Computed values

Fe2B(101) surface (space group I4/mcm, no. 140), film thickness 6.4 Å
functional: PET-OMat-S (machine-learned potential)
surface energy: 2.74 J/m2

BaPd2PAs (space group P4mm, no. 99)
functional: PBE
remark: doubtful: it includes the strain energy of another functional's geometry
energy of formation: -0.76 eV/atom

ordered W0.5Mo0.5SSe (space group Cm, no. 8), 2D sheet, 2 ML
functional: r2SCAN
computed band gap: 1.34 eV
experiment: W0.5Mo0.5SSe (alloy, P63/mmc): optical gap = 1.74 eV (nanostructure, UV-Vis absorbance)

pyrite FeS2, cobalt substitutional on iron, site fraction 1/8
functional: PBE
substitution energy: 0.53 eV

AlZr (space group P-6m2), V substituting for Zr, 1 in 18
functional: r2SCAN
lattice constant a: 3.050 Å
lattice constant c: 4.871 Å
mean distance from the doped site to its 12 nearest neighbours: 2.938 Å
change in volume per atom: -1.443 %

TiSnS4 (space group P2/m, no. 10), 2D sheet, 2 ML
functional: LDA
work function: 6.54 eV

ordered RuGe0.5Si0.5(100) surface (space group P21, no. 4), film thickness 9.6 Å
functional: PET-OMat-S (machine-learned potential)
surface energy: 1.78 J/m2

C40 TaGe2(0001) surface, film thickness 4.5 Å
functional: rVV10
work function: 4.46 eV

Ti2CN (space group R-3m, no. 166)
functional: LDA
density of states within about 0.4 eV of the Fermi level: 0.316 states/eV per atom

CdInAlO4 (space group R3m)
functional: MACE-MPA-0 (machine-learned potential)
volume: 12.7 Å³/atom

Au2AgPd5In2 (space group Pm, no. 6)
functional: PBE
remark: doubtful: it includes the strain energy of another functional's geometry
energy of formation: -0.13 eV/atom

Si4GeC3 (space group P-43m, no. 215), nitrogen substitutional on germanium, site fraction 1/4
functional: PBEsol
lattice constant a: 4.575 Å
mean distance from the doped site to its 4 nearest neighbours: 1.927 Å
change in volume per atom: -5.727 %

hexagonal NiSe, indium substitutional on nickel, site fraction 1/16
functional: MACE-MPA-0 (machine-learned potential)
substitution energy: 0.71 eV

TiSiO4 (space group I-4, no. 82), silver substitutional on silicon, site fraction 1/4
functional: r2SCAN
computed widest gap near the Fermi level: 2.663 eV
computed gap between filled and empty levels: 0.000 eV

MgMnGe(100) surface (space group P4/nmm, no. 129), film thickness 3.9 Å
functional: vdW-DF-C09
computed band gap: 0.00 eV

trigonal Y2O2S(11-20) surface, film thickness 5.6 Å
functional: MACE-MPA-0 (machine-learned potential)
surface energy: 1.17 J/m2

fluorite CdF2(110) surface, film thickness 3.8 Å
functional: LDA
electron affinity: 5.17 eV
experiment: CdF2 (fluorite, Fm-3m): electron affinity = 4 eV (single crystal, photoemission yield)

ordered Zr0.5Ti0.5Si0.5Ge0.5(010) surface (space group P21/m, no. 11), film thickness 7.4 Å
functional: PBE
density of states within about 0.2 eV of the Fermi level: 0.634 states/eV per atom

Y2ClF (space group R3m)
functional: PET-MAD-S 1.6 (machine-learned potential)
energy of formation: -2.22 eV/atom

CaPd2Ge2 (space group I4/mmm)
functional: PBE
density of states within about 0.2 eV of the Fermi level: 0.535 states/eV per atom

SrZrO3 (space group P4/mbm, no. 127)
functional: HSE06
computed band gap: 4.89 eV

HfVMo2 (space group P2/m, no. 10), tantalum substitutional on vanadium, 12.5% Ta doping
functional: PBEsol
density of states within about 0.4 eV of the Fermi level: 1.018 states/eV per atom

TiGaAl (space group I-4m2, no. 119)
functional: PBE
lattice constant a: 3.951 Å
lattice constant c: 24.37 Å

HfSiO4 (space group I-4m2, no. 119)
functional: PBEsol
volume: 11.2 Å³/atom
experiment: HfSiO4 (I41/amd): volume = 10.73 Å³/atom (diffraction)